Crystal & Space group & Theory & ΔE$_{f}$ [eV atom⁻¹] & experiment \\
\hline
orthorhombic intermetallic Ca$_{2}$Au$_{3}$Sn & Pmm2 & DFT-r2SCAN & -0.75 & - \\
tetragonal barium strontium silicide (Ba$_{2}$SrSi$_{2}$) & P4/mbm & DFT-r2SCAN & -0.42 & - \\
monoclinic intermetallic Zr$_{2}$CoPd & C2/m & DFT-r2SCAN & -0.49 & - \\
monoclinic bismuth copper tin selenide (BiCuSnSe$_{3}$) & P2$_{1}$/m & r²SCAN+rVV10 & -0.32 & - \\
tetragonal yttrium iridium silicide (YIr$_{4}$Si$_{2}$) & P4$_{2}$/mnm & DFT-r2SCAN & -0.86 & - \\
cubic cadmium protactinium fluoride (CdPaF$_{6}$) & Fm$\bar{3}$m & DFT-r2SCAN & -3.46 & - \\
Ag2U3S8 & C2/m & r²SCAN+rVV10 & -1.22 & - \\
ScCo8 & I4/mmm & DFT-r2SCAN & -0.01 & - \\
monoclinic barium yttrium molybdenum oxide (Ba$_{2}$YMoO$_{6}$) & C2/m & r²SCAN+U & -3.09 & - \\
trigonal actinium scandium iridium oxide (AcScIrO$_{6}$) & P312 & DFT-r2SCAN & -2.46 & - \\
hexagonal intermetallic RhIn$_{6}$Bi$_{2}$ & P$\bar{6}$2m & r²SCAN+rVV10 & -0.12 & - \\
monoclinic intermetallic VMo$_{3}$Rh$_{6}$ & P2$_{1}$/m & DFT-r2SCAN & -0.27 & - \\
Zr5H8 & I4/m & DFT-r2SCAN & -0.58 & - \\
cubic potassium calcium fluoride (K$_{3}$Ca$_{4}$F$_{12}$) & Im$\bar{3}$ & DFT-r2SCAN & -3.54 & - \\
SrGeP & P4/nmm & r²SCAN+rVV10 & -0.77 & - \\
Ca4ZrTi3Si4O20 & P-1 & DFT-r2SCAN & -3.35 & - \\
orthorhombic intermetallic RhPd$_{5}$Zn$_{6}$ & Cmmm & DFT-r2SCAN & -0.59 & - \\
monoclinic strontium lanthanum iridium oxide (SrLa$_{2}$IrO$_{6}$) & P2$_{1}$/c & DFT-r2SCAN & -2.70 & - \\
triclinic C$_{4}$H$_{6}$Ag$_{2}$F$_{6}$O$_{7}$S$_{2}$ & P$\bar{1}$ & r²SCAN+rVV10 & -1.04 & - \\
BaPd2Sn2 & P4/nmm & DFT-r2SCAN & -0.75 & - \\
HfFe6Ge6 & P6/mmm & DFT-r2SCAN & -0.17 & - \\
Hf6CoSb2 & P-62m & DFT-r2SCAN & -0.51 & - \\
RhZn3 & P63/mmc & DFT-r2SCAN & -0.36 & - \\
tetragonal intermetallic Sc$_{4}$Mg$_{3}$Au & P4/mmm & DFT-r2SCAN & -0.25 & - \\
orthorhombic strontium lanthanum boride (Sr$_{3}$LaB$_{24}$) & Cmmm & DFT-r2SCAN & -0.56 & - \\
tetragonal intermetallic ZrRh$_{2}$Zn & P4/mmm & DFT-r2SCAN & -0.78 & - \\
Hf2Zr3NbN6 & C2/m & DFT-r2SCAN & -1.80 & - \\
Br3 Fr4 I1 & No. 65 & r²SCAN+rVV10 & -1.87 & - \\
Pa3PuO8 & Pm-3m & DFT-r2SCAN & -3.87 & - \\
Ba2ScAlO5 & Cm & DFT-r2SCAN & -3.28 & - \\
orthorhombic iron uranium oxide (FeUO$_{4}$) & Pca2$_{1}$ & r²SCAN+U & -2.62 & FeUO4 (Pbcn): formation enthalpy = -1600 kJ/mol (powder, oxide melt solution calorimetry) \\
monoclinic K$_{2}$CuFe(CN)$_{6}$ & C2/m & DFT-r2SCAN & -0.05 & - \\